Computed values

crystal, space group, system, functional, remark, result, experimental value
Mg2 O3 Zn1, P-3m1, "neutral magnesium vacancy (VMg) (site 1 of 2), 48-atom cell", PBE+D3, "doubtful: the moment doesn't fit the electron count, so bands are partly filled on this k-mesh", total spin magnetic moment of the cell 0.611 μ_B; largest local spin magnetic moment μ_spin 0.169 μ_B, -
Si(110) surface, Ia-3, "7.1 Å film, hydrogen-capped", MACE-MPA-0 (machine-learned potential), -, excess energy per unit surface area vs. the bulk and free H2 molecules -0.045 J/m^2, -
Ga2 In1 N3(10-10) surface, P-3m1, 5.3 Å film, PBEsol, -, WF 3.71 eV, -
InGaNSb, R3m, "(11-20) surface, 7.7 Å film", vdW-DF-C09, -, electron affinity 4.28 eV, -
C1 N4 Nb4 Ti1, C2/m, "neutral niobium vacancy (VNb) (next to 2 C and 4 N), 30-atom cell, from the pure elements", PBE, doubtful: it includes the strain energy of another functional's geometry, formation energy E_f 1.23 eV, -
Ag2 Cu1 Sn1(100) surface, Pmn21, 4.6 Å film, PBE, doubtful: it includes the strain energy of another functional's geometry, surface energy γ 0.63 J/m^2, -
Cd1 S1 Se2 Zn2(11-20) surface, P3m1, 4.0 Å film, SevenNet-l3i5 (machine-learned potential), -, surface energy γ 0.27 J/m^2, -
S1 Se1 Sn1, P3m1, "two-dimensional structure, 2 layers", PET-OMAD-S+D3(BJ) (machine-learned potential), -, cleavage energy Ecl 0.53 J/m^2, -
Rb2KF3, C2/c, -, LDA, doubtful: it includes the strain energy of another functional's geometry, ΔE_mix vs. Fm-3m KF and Fm-3m RbF 6.528 meV atom⁻¹, -
t-HfO2(100) surface, -, 5.3 Å film, revPBE, -, calculated energy band gap 2.52 eV, "bulk HfO2 (monoclinic, P21/c): band gap = 5.8 eV"
Hf1 O8 Ta2 Zr1, Pm, "neutral oxygen vacancy (VO) (next to 1 Hf, 1 Ta and 2 Zr), 24-atom cell", r²SCAN, -, density of electronic states g(E) within roughly 0.4 eV on either side of the Fermi level 0.324 states/eV per atom, -
Al2 Co1 Rh1, P4/mmm, -, PET-OMat-S (machine-learned potential), without LO-TO splitting, highest optical phonon frequency at Γ 403 1/cm, -
Cs1 F2 Rb1, R-3m, -, WC, -, atomic volume 24.3 A^3/atom, -
Nb1 O10 Ta3, Pm, "neutral niobium self-interstitial (Nb_i), 28-atom cell, from the pure elements", MACE-MPA-0 (machine-learned potential), doubtful: it relaxed to a cell whose proportions differ from the given one's by over 8%, formation energy E_f 2.03 eV, -
Bi1 S3 Sb1, Cm, "two-dimensional structure, 2 layers", HSE06@PBE, -, electron affinity 4.84 eV, -
MgCd2S2Se, P3m1, "(11-20) surface, 4.2 Å film", HSE06@PBE, -, electron affinity 3.52 eV, -
Mo1 W2(10-10) surface, P-3m1, 15.4 Å film, LDA, -, mean nearest-neighbour distance 2.626 Å; slab thickness between the outermost nuclei 13.71 Å; closest atom–atom distance 2.519 Å, -
Al2 Ga3 P5(11-20) surface, R3m, 3.9 Å film, HSE06+D3(BJ), -, ionization potential (IP) 6.28 eV, -
alpha-HfNBr, -, -, CHGNet 0.3.0+D3(BJ) (machine-learned potential), -, atomic volume 20.9 A^3/atom, volume = 21.12 Å³/atom (diffraction)
Ag1 As1 I1 In1(11-20) surface, R3m, 4.3 Å film, PBE, -, electron affinity 3.41 eV, -
Ge2 Mn1 Ni2(001) surface, Cmcm, 9.6 Å film, PBE, doubtful, WF 4.47 eV, -
Co1 Te2, P-3m1, -, rev-vdW-DF2, -, formation energy per atom -0.22 eV per atom, "Co1 Te2 (Pnnm): formation enthalpy = -19.5 kcal/mol (measured at 603-723 K, corrected to 298 K with estimated heat capacity change, emf cell)"
GeSi6, Cm, "Sb substituting for Ge (site 2 of 2), 1 in 6", AM05, -, calculated largest eigenvalue gap in the neighborhood of the Fermi level 0.402 eV; calculated occupied-unoccupied gap 0.000 eV, -
delafossite CuInO2(10-10) surface, R-3m, 4.8 Å film, revPBE+D3(BJ), -, WF 5.47 eV, -
α-MoO3, Pnma, -, HSE06@PBE, -, calculated lowest direct bandgap 4.263 eV, "MoO3 (orthorhombic alpha-MoO3, Pnma): smallest direct gap = 3.2 eV (nanostructure, diffuse reflectance spectroscopy)"
MgHgSe2, R3m, "(11-20) surface, 4.3 Å film", SevenNet-0 (machine-learned potential), -, surface energy γ 0.22 J/m^2, -
Ag2 As2 Ba1, I4/mmm, "neutral barium vacancy (VBa), 25-atom cell", PBE, -, density of electronic states g(E) within roughly 0.4 eV on either side of the Fermi level 0.283 states/eV per atom, -
demicheleite-(Cl) (BiSCl), -, "neutral bismuth self-interstitial (Bi_i), 24-atom cell, from the pure elements", PBE+D3(BJ), -, formation energy E_f 2.27 eV, -
Bi5 Sb1 Te9, Cm, -, r2SCAN+D3(BJ), -, atomic volume 34.6 A^3/atom, -
WMoTe4, Pmn21, "sheet, 2 layers", PBE+D3(BJ), -, WF 4.38 eV, -
Al1 Ga1 In5 N7, R3m, "neutral aluminum on the indium site (AlIn) (site 3 of 5), 42-atom cell, from the pure elements", PET-MAD-S 1.6 (machine-learned potential), -, formation energy E_f -2.97 eV, -
Ge3 Si7, C2, -, r²SCAN, -, calculated largest eigenvalue gap in the neighborhood of the Fermi level 0.804 eV; calculated occupied-unoccupied gap 0.804 eV, "Si0.7Ge0.3 (alloy, amorphous): optical gap = 1.5 eV (film, hydrogenated (a-SiGe:H), Tauc plot)"